DFT results

At the DFT-r2SCAN level, Li4GeO4 [Cmcm] shows an exothermicity of the O2 uptake reaction of 0.00 eV per molecule, an exothermicity of the CO2 uptake reaction of 1.69 eV per molecule, a first-step gravimetric O2 capacity of 0.0 % and a first-step gravimetric CO2 capacity of 26.8 %.
At the DFT-HSE06 level, Cs2RbP7 [Cm] shows a calculated Eg of 2.85 eV.
At the AFQMC on cohesion (with the RPA's size correction) level, CsRbO [P21/m] shows an AFQMC cohesive energy of 2.51 eV per atom and a correlation share of E_coh of 66 %.
According to r2SCAN+rVV10, PbThF6 [P321] has an atomic volume of 14.2 Å3/atom.
At the DFT-HSE06 level, 4H-AlN [P63mc] shows a calculated smallest valence-to-conduction band separation at the same k-point of 5.57 eV. Measurements on AlN (4H, P63mc) find a band gap of 5.9 eV (film, 298 K, approximate value, epitaxial layer on 4H-SiC, reflectance spectra).
According to r2SCAN+rVV10, Na2Be4CP2 [I4/mmm] has a total magnetic moment per atom of 0.00 μB/atom.
According to DFT-r2SCAN, AgBrF4 [I4/mcm] has an E_form of -1.05 eV per atom.
At the r2SCAN+U level, VWO4 [I41md] shows a total magnetic moment per atom of 0.50 μB/atom.
At the a study of an altermagnet's splitting in HSE06 (with r2SCAN+U's k-mesh correction) level, FeCO3 [C2/c] shows an average altermagnetic splitting ⟨ΔE⟩ from HSE06 of 0.028 eV.
According to constrained RPA (on r2SCAN's bands without spin), Na5Co2S4Br [I4mm] (bands: r2scan) has a cRPA Hubbard U for the frontier d bands of 4.1 eV, a constrained-RPA Hund's rule coupling in the frontier d manifold of 0.43 eV, a frontier d-band interaction-to-bandwidth ratio U/W (cRPA) of 1.75 and an energy cost of moving an electron between two ions divided by the hopping broadening of its orbitals of 2.00.
At the DFT-PBE level, FeNiSi [Pnma] shows a largest site-resolved magnetic moment of 1.70 Bohr magnetons, a saturation magnetization of 0.59 T, an unsigned degree of spin polarisation at EF of 67 % and an energetic preference for ferromagnetism over the lowest-lying alternative ordering of 42.1 meV per magnetic atom.
According to DFT-r2SCAN, layered LiRhO2 has a total magnetic moment per atom of 0.00 μB/atom.
At the DFT-HSE06 level, CsCl-type CsF [Pm-3m] shows a total magnetic moment per atom of 0.00 μB/atom.
At the r2SCAN+U level, Fe5Nb2O12 [P1] shows a density of 5.15 g/cm³.
According to DFT-r2SCAN, SrCaSi2N4 [P2221] has a total magnetic moment per atom of 0.00 μB/atom.
According to r2SCAN+rVV10, Sr4Ni11O25 [P-1] has a calculated Eg of 0.84 eV.
At the r2SCAN+U level, SrCrCl4 [I4/mcm] shows a total magnetic moment per atom of 0.00 μB/atom.
According to DFT-r2SCAN, Ba2FeRuO6 [Fm-3m] has an E_form of -2.20 eV per atom.
At the rev-vdW-DF2 level, Cs2Ta3I6Cl3 [C2/m] (remark: the crystal is unstable) shows a reaction energy for release of solid iodine of 0.57 eV per I atom.
At the DFT-r2SCAN level, RbMn2P2 [I4/mmm] shows a total magnetic moment per atom of 0.00 μB/atom.
At the DFT-HSE06 level, RbKCu2F6 [P4/m] shows a calculated smallest valence-to-conduction band separation at the same k-point of 4.69 eV and a density of 4.23 g/cm³.
At the DFT-PBE level, LaAuGe [F-43m] shows a total magnetic moment per atom of 0.00 μB/atom.
According to DFT-r2SCAN, Zr4GeSb7 [Pm] has a total magnetic moment per atom of 0.00 μB/atom.
At the DFT-PBE level, NiSn [P6/mmm] shows a total magnetic moment per atom of 0.00 μB/atom.
According to DFT-r2SCAN, LaNiH4 [Cmcm] has a total magnetic moment per atom of 0.00 μB/atom.
According to DFT-r2SCAN, EuCu2Ge2 [I4/mmm] has a largest site-resolved magnetic moment of 6.73 Bohr magnetons, a saturation magnetization of 0.00 T, an unsigned degree of spin polarisation at EF of 0.0 % and an energetic preference for ferromagnetism over the lowest-lying alternative ordering of -10 meV per magnetic atom. When it is measured, the ordered moment is 6.7 μB (polycrystal, for Eu, 5 K, neutron powder diffraction).
At the DD-RSH-CAM level, α-AlF3 [R-3c] shows a calculated minimum direct energy gap less the fundamental gap with the dielectric-dependent range-separated hybrid DD-RSH-CAM of 0.00 eV.
According to DFT-r2SCAN, La2CuPtO6 [P21/m] has a largest site-resolved magnetic moment of 0.53 Bohr magnetons, a saturation magnetization of 0.00 T and an energetic preference for ferromagnetism over the lowest-lying alternative ordering of -104 meV per magnetic atom.
At the DFT-PBE level, EuReMnB6 [Imm2] shows an E_form of -0.45 eV per atom.
At the r2SCAN+rVV10 level, Na5V3O8 [P1] shows a total magnetic moment per atom of 0.25 μB/atom.
According to DFT-HSE06, Rb2PdH4 [P42/mnm] has a total magnetic moment per atom of 0.00 μB/atom.
According to DFT-HSE06, rhombohedral PrAlO3 (remark: 4f levels left out) has a calculated smallest valence-to-conduction band separation at the same k-point of 5.61 eV.